crystal & space group & functional & remark & result & experiment \\
\hline
trigonal Ni$_{31}$Si$_{12}$ & P321 & revPBE & - & mean atomic volume 11.2 A^3/atom & volume 11.01 Å³/atom (diffraction) \\
CaCu5-type LaNi$_{5}$ & - & r2SCAN meta-GGA & - & mean atomic volume 14.0 A^3/atom & volume 14.42 Å³/atom (diffraction) \\
green phase BaHo$_{2}$CuO$_{5}$ & - & DFT (PBE) & 4f moments left out & spin magnetic moment of Cu 0.54 Bohr magnetons & - \\
monoclinic Pr$_{2}$Te$_{4}$O$_{11}$ & C2/c & HSE06, corrected for spin-orbit coupling & 4f levels left out & calculated electronic band gap 4.74 eV & - \\
MnNi & P4/mmm & r²SCAN+D3 & - & mean atomic volume 12.3 A^3/atom & volume 11.89 Å³/atom (diffraction) \\
LuPd3 & Pm-3m & HSE06 hybrid DFT & - & E$_{f}$ -1.03 eV atom⁻¹ & - \\
cubic FeV$_{2}$O$_{4}$ & Fd$\bar{3}$m & revPBE & - & total magnetic moment per atom 0.00 μ_B/atom & saturation moment per atom 0.151 μB (spinel) \\
chalcopyrite CuAlS2 & I-42d & r²SCAN+rVV10 & - & mean atomic volume 18.2 A^3/atom & volume 18.57 Å³/atom (diffraction) \\
cubic PbF$_{2}$ & Fm$\bar{3}$m & r²SCAN+rVV10 & - & compressional wave velocity v$_{p}$ 3.78 km s⁻¹; transverse speed of sound 1.76 km s⁻¹; characteristic Debye temperature Θ 229 K & longitudinal speed of sound 3.43 km/s (fluorite, polycrystal), transverse speed of sound 1.7 km/s (fluorite, 298 K, Hill average of single-crystal elastic constants, resonance), Debye temperature 230 K (fluorite, low-temperature limit) \\
cubic Co$_{3}$O$_{4}$ & - & PBEsol, harmonic, on the crystal relaxed again in that & without LO-TO splitting & maximum zone-center phonon frequency (no LO-TO splitting) 643 cm-1 & highest zone-centre phonon 691 cm⁻¹ (normal cubic spinel, Raman) \\
monoclinic Hg$_{2}$SO$_{4}$ & P2/c & r²SCAN+rVV10 & - & calculated smallest valence-to-conduction band separation at the same k-point 3.15 eV & - \\
orthorhombic SiS2 & Ibam & revPBE & it relaxed far from the starting structure & calculated smallest valence-to-conduction band separation at the same k-point 3.69 eV & - \\